compound & space group & system & method & remark & highest phonon wavenumber at q = 0 (without LO–TO splitting) [1/cm] & experimental value \\
\hline
PtTiSSe3 & P3m1 & - & rVV10 & without LO-TO splitting & 305 & - \\
ordered Sn0.9Si0.1 & R3m & under biaxial strain of +1% in the (0001) plane & PET-MAD-S 1.6 (machine-learned potential) & without LO-TO splitting & 311 & - \\
ordered HgS0.5Se0.5 & P63mc & - & r2SCAN & without LO-TO splitting & 253 & - \\
Mn2OSe & I-42d & - & PET-OMat-S (machine-learned potential) & not the ground state; without LO-TO splitting & 412 & - \\
Mg3N2 & R-3c & at 16 GPa & PBEsol & without LO-TO splitting & 659 & - \\
barium lanthanum oxide BaLa2O2 & I4/mmm & - & PBEsol & without LO-TO splitting & 367 & - \\
MnP-type nickel germanide & - & - & MACE-MPA-0 (machine-learned potential) & without LO-TO splitting & 251 & - \\
L12 SnNi3 & Pm-3m & ε_[001] = +1.6%, uniaxial & LDA & without LO-TO splitting & 270 & - \\
La-Zn-Sn compound La2ZnSn & Pmm2 & - & HSE06 & without LO-TO splitting & 155 & - \\
B2Al2N3As & Cmm2 & - & HISS & without LO-TO splitting & 977 & - \\
HgHCl & P1 & - & rVV10 & without LO-TO splitting & 4267 & - \\
iridium silver zinc silicide IrAgZn4Si2 & P-6m2 & - & PET-OMAD-S (machine-learned potential) & without LO-TO splitting & 354 & - \\
L12 Pt3Ti & Pm-3m & +2% strain along [111], no Poisson relaxation & EAM (force field) & without LO-TO splitting & 234 & - \\
sodium hafnium nitride NaHf2N3 & P-3m1 & under biaxial strain of +0.5% in the (0001) plane & BLYP & without LO-TO splitting & 611 & - \\
WSi3C4 & Amm2 & under biaxial strain of -3% in the (001) plane & MACE-MPA-0 (machine-learned potential) & without LO-TO splitting & 746 & - \\
GaTa4C2P & P-6m2 & - & HSEsol & without LO-TO splitting & 686 & - \\
lead tin zinc sulfide PbSn2ZnS4 & Cm & (100) in-plane biaxial strain of +3%, no out-of-plane cell relaxation & PBEsol & without LO-TO splitting & 303 & - \\
ordered Sn0.125Ge0.125Si0.75 & P-42m & - & PBEsol & without LO-TO splitting & 464 & - \\
Mg6AlGe & P4/mmm & - & PET-OMat-S (machine-learned potential) & without LO-TO splitting & 261 & - \\
RaMgPH & P3m1 & +1% biaxial strain in the (0001) plane & rVV10+SOC & without LO-TO splitting & 998 & - \\
VP & I41md & - & optPBE-vdW & without LO-TO splitting & 394 & - \\
α-BaZrP2O8 & C2/m & - & r²SCAN+D3(BJ) & without LO-TO splitting & 1195 & - \\
SrLaAgSe3 & Cmcm & - & PBEsol & without LO-TO splitting & 176 & - \\
MgLaAsO & P4/nmm & - & SevenNet-0 (machine-learned potential) & without LO-TO splitting & 464 & - \\
La-Pt-Al compound LaPt5Al2 & I4/mmm & - & SG4 & without LO-TO splitting & 349 & - \\
cesium lead bismuth bromide CsPbBiBr6 & P312 & fixed CsPbBiCl6 cell & PBEsol & without LO-TO splitting & 161 & - \\
Sr-In compound SrIn4 & I4/mmm & fixed KIn4 cell & r2SCAN & without LO-TO splitting & 153 & - \\
Zn3Y & Pm-3m & - & HSE06 & without LO-TO splitting & 184 & - \\
Sc-Cd compound ScCd2 & P6/mmm & fixed ScZn2 cell & BEEF-vdW & without LO-TO splitting & 271 & - \\
tetragonal silver thiogallate & - & +2.4% strain along [110], no Poisson relaxation & r2SCAN & without LO-TO splitting & 349 & unstrained AgGaS2 (I-42d): highest zone-centre phonon = 368 cm⁻¹ (a transverse E mode) \\
cesium calcium phosphide CsCaP & P4/nmm & (001) in-plane biaxial strain of +1%, no out-of-plane cell relaxation & PBEsol & without LO-TO splitting & 237 & - \\
copper zirconium arsenide Cu2ZrAs2 & P-3m1 & - & LDA & without LO-TO splitting & 254 & - \\